Formula; Symmetry; System; Theory; Remark; Result; experiment
demicheleite-(Cl) (BiSCl); -; -; PBE+D3(BJ); -; "lattice constant a 7.774 Å; lattice constant b 3.987 Å; lattice constant c 9.776 Å"; a = 7.751, b = 3.995, c = 9.992 Å (diffraction, on the paper's own axes)
In₂PSb(112̄0); P3m1, no. 156; slab thickness = 6.7 Å; PBE; -; electron affinity 4.28 eV; -
LiGaCl4; C2/m; -; PBE+D3(BJ); -; mean spacing of the layers 5.766 Å; -
MoWSSe₃; P3m1, no. 156; Br atom occupying a Se lattice site (BrSe) (site 3 of 3), 1/12 substitution; PBE+D3(BJ); doubtful; "net spin moment of the cell 0.095 μB; largest spin moment on one atom 0.026 μB"; -
Sn₃Si₃Ge₁₀; Imm2, no. 44; -; PET-OMat-S (machine-learned potential); -; bulk modulus 54 GPa; -
TiGeO₄(001); P4̄2₁m, no. 113; slab thickness = 5.9 Å; PBE; doubtful: it includes the strain energy of another functional's geometry; surface energy 0.82 J/m2; -
Al4Sb3As; P-43m; neutral Sb-on-As antisite, 32-atom cell, from the pure elements; PBEsol; -; formation energy 0.46 eV; -
3C-SiC; F-43m; B substituting for C, 1 in 16; HSE06+D3(BJ); -; "theoretical widest gap near the Fermi level 1.617 eV; theoretical gap between filled and empty levels 0.000 eV; net spin moment of the cell 1 μB; largest spin moment on one atom 0.154 μB"; undoped SiC (F-43m): band gap 2.3 eV
Ge5Si3C2; Cm; (010) surface, 7.3 Å film; LDA; -; electron affinity 4.73 eV; -
Mo(110); -; slab thickness = 13.4 Å; r2SCAN+SOC; -; density of states within about 0.2 eV of the Fermi level 0.727 states/eV per atom; -
rock salt YSb; -; La atom occupying an Y lattice site (LaY), 1/16 substitution; WC; doubtful: it includes the strain energy of another functional's geometry; substitution energy 0.11 eV; -
InGaAs₂ (indium gallium arsenide); P3m1, no. 156; (112̄0) surface plane, slab thickness = 6.2 Å; PBEsol; -; electron affinity 4.45 eV; -